{"compound": "monoclinic HfO2", "method": "HSE06+D3(BJ)-ATM", "calculated smallest direct gap [eV]": 5.708, "experiment": "smallest direct gap 5.61 eV (monoclinic, powder, 300 K, diffuse reflectance)"}
{"compound": "Cd2SeSO8", "space_group": "No. 38", "system": "under biaxial strain of +1.6% in the (001) plane, other dimensions fixed", "method": "HSE06@PBE", "calculated band gap [eV]": 3.79}
{"compound": "SrCaSTe", "space_group": "R3m", "system": "+2% uniaxial strain along [0001], other dimensions held", "method": "HSE06@PBE", "calculated band gap [eV]": 2.42}
{"compound": "Li6CdZn", "space_group": "No. 166", "system": "biaxially strained by -3.6% in the (0001) plane", "method": "DFT (PBE)", "density of states within about 0.2 eV of the Fermi level [states/eV per atom]": 0.411}
{"compound": "Ge2Al2O5", "space_group": "No. 164", "method": "DFT (PBE)", "remark": "doubtful: it includes the strain energy of another functional's geometry", "formation energy [eV/atom]": -1.74}
{"compound": "TiNiSi2", "space_group": "No. 123", "system": "biaxially strained by +1.5% in the (001) plane", "method": "PET-OMat-S (machine-learned potential)", "remark": "without LO-TO splitting", "highest zone-center phonon frequency [cm-1]": 393}
{"compound": "Zn3InAlO6", "space_group": "No. 160", "method": "DFT (PBEsol)", "volume [Å³/atom]": 11.5}
{"compound": "Co2AgPd", "space_group": "P2/m", "system": "+1% uniaxial strain along [001]", "method": "DFT (PBEsol)", "net magnetic moment [μB/atom]": 0.94}
{"compound": "IrNiGeSi", "space_group": "Pmc21", "system": "-1.5% uniaxial strain along [010]", "method": "DFT (PBEsol)", "longest distance from Ge to its first shell of neighbours [Å]": 2.777, "mean transverse strain [%]": 0.584}
{"compound": "alpha-quartz GeO2", "space_group": "No. 154", "method": "DFT (PBE)", "remark": "without LO-TO splitting", "highest zone-center phonon frequency [cm-1]": 882, "experiment": "highest zone-centre phonon 960 cm⁻¹ (Raman)"}
{"compound": "In2AlPAs2", "space_group": "No. 8", "system": "+0.8% [010] uniaxial strain", "method": "DFT-LDA", "lattice constant a [Å]": 13.59, "lattice constant b [Å]": 4.152, "lattice constant c [Å]": 5.786, "density [g/cm³]": 4.912, "mean distance to the nearest neighbour [Å]": 2.440, "shortest distance from Al to its first shell of neighbours [Å]": 2.344}
{"compound": "AuGaS2", "space_group": "No. 12", "method": "DFT (PBE)", "density of states within about 0.2 eV of the Fermi level [states/eV per atom]": 0.289, "mean Fermi velocity [10⁵ m/s]": 5.502}